Simulation summary

According to HSE06@PBE, Ta2O5 (space group Cmmm) has a computed smallest direct gap of 4.557 eV. As measured, Ta2O5 (Amm2) has a band gap of 4.0 eV (powder, diffuse reflectance). At the PBE level, ZrPCl (space group No. 156) (+1.2% biaxial strain in the (0001) plane) shows a computed smallest direct gap of 1.938 eV. According to r²SCAN, AlInY₆N₈ (space group No. 12) (+1.5% uniaxial strain along [100]) has a computed smallest direct gap of 1.216 eV. According to PBE, Ga₅InN₆ (space group No. 8) (on the lattice of InAl5N6) has a computed smallest direct gap of 1.553 eV. At the HSE06 level, ScInN2 (space group Pm) shows a computed smallest direct gap of 2.764 eV. At the HSEsol level, BiNaO₂ (space group No. 194) shows a computed smallest direct gap of 2.708 eV. According to mBJ, hexagonal GaInO₃ (+2% biaxial strain in the (0001) plane) has a computed smallest direct gap of 3.818 eV. In experiments on unstrained GaInO3 (β-Ga2O3 type, C2/m), the band gap is 3.3 eV (approximate). At the HSE06 level, copper monochloride (CuCl) (space group No. 225) shows a computed smallest direct gap of 4.009 eV. When CuCl (F-43m) is measured, the band gap is 3.39 eV (2 K). According to GW (G0W0@PBE), cubic diamond (carbon) (at 1.5 GPa) has a computed smallest direct gap of 7.451 eV. In the lab, C (diamond, Fd-3m) at ambient pressure shows a smallest direct gap of 7.3 eV (298 K). At the PBEsol+D3 level, a sheet of antimony oxysulfide (Sb₂OS₂) (+4.8% uniaxial strain in its plane, at right angles to a shortest lattice vector) shows a computed smallest direct gap of 1.943 eV. At the HSE06 level, Mg2Cd2HgS5 (space group R3m) shows a computed smallest direct gap of 1.951 eV. According to GW (G0W0@PBE), dilithium oxide (Li₂O) (space group No. 225) has a computed smallest direct gap of 7.873 eV. At the PBE level, GaAl2N2P (space group P21) (+3% uniaxial strain along [100], other dimensions held) shows a computed smallest direct gap of 2.368 eV. At the PBE0@PBE level, zinc-blende SiSn shows a computed smallest direct gap of 1.947 eV. According to r²SCAN, Ca₄Cl₅F₃ (space group No. 215) has a computed smallest direct gap of 5.782 eV. At the PBE+D3(BJ) level, AlInN₂ (space group No. 156) (+0.75% uniaxial strain along [1-100]) shows a computed smallest direct gap of 0.981 eV. In experiments on Al0.5In0.5N (alloy, wurtzite, P63mc), the optical gap is 2.56 eV (film, sputtered on sapphire, degenerate n-type 10^20-10^21 cm-3, Burstein-Moss shifted). According to RPBE, GaIn₃P₄ (space group No. 160) has a computed smallest direct gap of 0.393 eV. Measurements on In0.75Ga0.25P (P63mc) find a band gap of 1.6 eV (nanostructure, 10 K, photoluminescence assigned to band-to-band emission). According to PBE, PtP₂SnSe₆ (space group No. 5) (-1% uniaxial strain along [001]) has a computed smallest direct gap of 0.714 eV. According to PBE, CaPCl (space group No. 107) (remark: doubtful: the gap is so narrow that the bands may be crossed or inverted) has a computed smallest direct gap of 0.040 eV. According to GW (G0W0@PBE), Hf3TiO8 (space group P-43m) has a computed smallest direct gap of 5.540 eV. At the PBEsol level, TiHfSn₂O₆ (space group No. 38) (on the lattice of Pb2HfTiO6) shows a computed smallest direct gap of 1.930 eV. At the HSE06@PBE level, a sheet of In₆Se₅S (+2.4% biaxial strain in its plane) shows a computed smallest direct gap of 2.056 eV. At the HSE06@PBE level, Sn₂GeSiO₆ (space group No. 146) shows a computed smallest direct gap of 3.898 eV. According to PW91, a sheet of Mo₃S₄Se₂ has a computed smallest direct gap of 1.608 eV. According to GW (G0W0@PBEsol), BAlAs₂ (space group No. 156) has a computed smallest direct gap of 1.045 eV. According to r2SCAN+rVV10, chromium sesquioxide (Cr₂O₃) (space group No. 167) has a computed smallest direct gap of 2.540 eV. In the lab, Cr2O3 (corundum, R-3c) shows a smallest direct gap of 3.2 eV (film, 300 K, UV-Vis-IR absorption). According to SCAN, Co₄CdCaO₈ (space group No. 216) (at 20 GPa) has a computed smallest direct gap of 2.040 eV. At the HSE06@PBE level, HgCdZn₂Te₄ (space group No. 111) shows a computed smallest direct gap of 1.055 eV. At the PW91 level, Pb₂RbCsCl₆ (space group No. 123) shows a computed smallest direct gap of 1.936 eV. At the PBEsol level, β-trigermanium tetranitride (-0.75% biaxial strain in the (0001) plane) shows a computed smallest direct gap of 2.235 eV. According to HSE06@PBE, Ga₄TeSe₂S (space group No. 156) (-3.6% biaxial strain in the (0001) plane, other dimensions held) has a computed smallest direct gap of 1.248 eV. According to PBEsol, a sheet of WSSe (+0.75% biaxial strain in its plane) has a computed smallest direct gap of 1.731 eV.